DFT results

PBE+D3(BJ) predicts that Sb2S3 [C2/m] (at 2 GPa) has an effective mass of electrons of 0.18 m_0. In experiments on unstrained LiGeTaO5 (C2/c), the volume is 12.59 Å³/atom (diffraction). DFT (PBEsol) predicts that LiGeTaO5 [C2/c] (-1.2% uniaxial strain along [010]) has a volume of 12.5 Å³ per atom. HSE06 hybrid DFT predicts that ordered CrTa0.5Nb0.5O4 [Imm2] has a maximum site-projected spin moment of 2.879 Bohr magnetons. SevenNet-0 (machine-learned potential) gives Hf4ZrW3C8 [Cm] (remark: without LO-TO splitting) a top zone-centre optical mode of 648 cm-1. DFT (PBEsol) gives ScN [Fm-3m] (on the lattice of InN) a shear modulus (VRH average) of 115.5 GPa, a Hill-averaged Young's modulus of 265.6 GPa, an elastic stiffness constant C11 of 228.7 GPa, an elastic stiffness constant C12 of 75.15 GPa, an elastic stiffness constant C44 of 151.8 GPa and an isotropic Poisson ratio (VRH) of 0.150. DFT (PBEsol) predicts that AgCrO2 [C2/m] (+1.5% biaxial strain in the (010) plane) has a longest center-to-vertex distance in the Cr coordination polyhedron of 1.989 angstrom and a perpendicular strain ε_⊥ along the (010) normal of -1.051 %. SCAN gives ordered PbS0.25Se0.75 [P-6m2] a calculated minimum direct energy gap of 1.352 eV. DFT (PBEsol) gives LiRuSc2 [Fm-3m] a volume of 16.8 Å³ per atom. r2SCAN meta-GGA predicts that AuAg9In2 [Cmmm] (+0.8% uniaxial strain along [100]) (remark: doubtful) has a strain energy per atom of 0.437 meV per atom. DFT (PBEsol) gives CuZr [Pm-3m] (-0.8% uniaxial strain along [110]) (remark: doubtful) an applied uniaxial stress (σ > 0 for tension) of -0.613 GPa. PBEsol0 predicts that MgZn5O6 [P-3m1] has a calculated VBM–CBM gap of 3.46 eV. PET-OMat-S+D3(BJ) (machine-learned potential) predicts that ordered CdS0.25Se0.25Te0.5 [P-42m] has an elastic stiffness constant C44 of 17.16 GPa, an isotropic Poisson ratio (VRH) of 0.375, a polycrystalline P-wave velocity of 3.388 km/s, an aggregate shear-wave velocity V_S of 1.515 km/s and an elastic-constant Debye temperature T_D of 162.6 K. DFT (PBEsol) gives a free-standing 2D crystal of MoS2 (-0.8% biaxial strain in its plane) a calculated minimum direct energy gap of 1.915 eV. As measured, Fe (Im-3m) has a transverse speed of sound of 3224 m/s (293 K) and a Debye temperature of 453 K (calorimetric, fitted to heat capacity curve). DFT (PBEsol) predicts that Fe [Fm-3m] has an elastic stiffness constant C44 of 262.2 GPa, an aggregate shear-wave velocity V_S of 4.561 km/s and an elastic-constant Debye temperature T_D of 696.0 K. r2SCAN meta-GGA gives Ga3AsSb2 [P3m1] (+3% biaxial strain in the (0001) plane, other dimensions held) a strain energy per atom of 19.73 meV per atom and an average of the two in-plane principal stresses (tension taken as positive) of 3.730 GPa. HSE06 hybrid DFT predicts that CaMnO2 [I41/amd] has a magnetization M of 0.00 μB per atom. DFT (PBEsol) predicts that ordered Cs0.5Rb0.5GeI3 [P4/mmm] (at 2 GPa) has a lattice parameter a of 5.702 angstrom, a lattice parameter c of 11.39 angstrom, a crystallographic density D_x of 5.043 g/cm^3, a nearest-neighbor distance averaged over all atoms of 3.083 angstrom and an average Ge-site bond length (6 nearest neighbors) of 2.850 angstrom. DFT (PBEsol) predicts that hexagonal-diamond Ge [P63/mmc] (+0.8% uniaxial strain along [11-20]) has a lowest Γ-point phonon frequency excluding acoustic modes (imaginary reported as negative) of 45.22 cm-1. PET-MAD-S 1.6 (machine-learned potential) gives AlB2P3 [P3m1] a ΔE_f of -0.32 eV/atom. DFT (PBEsol) gives SnTi2O6 [C2] a crystallographic density D_x of 3.053 g/cm^3, a nearest-neighbor distance averaged over all atoms of 1.819 angstrom, a lattice parameter a of 9.859 angstrom, a lattice parameter b of 5.560 angstrom, a lattice parameter c of 6.161 angstrom and a lattice parameter β (conventional cell) of 90.68 deg. DFT (PBEsol) gives Co2Ni2Cu [R-3m] a near-Fermi-level density of states (DOS, window half-width ≈ 0.2 eV) of 1.090 states/eV per atom, a spin polarisation in the vicinity of the Fermi level of -69.65 % and a maximum site-projected spin moment of 1.621 Bohr magnetons. Measurements on MgO (Fm-3m) find a volume of 9.35 Å³/atom (300 K, diffraction). DFT (PBEsol) predicts that wurtzite MgO [P63mc] has a volume of 11.9 Å³ per atom. DFT (PBE) gives ordered InP0.5As0.5 [R-3m] a near-Fermi-level density of states (DOS, window half-width ≈ 0.2 eV) of 0.560 states/eV per atom and a Fermi velocity averaged over the Fermi surface of 6.649 10⁵ m/s. rev-vdW-DF2 gives In3Cu5O4 [Cm] a ΔE_f of -0.54 eV/atom.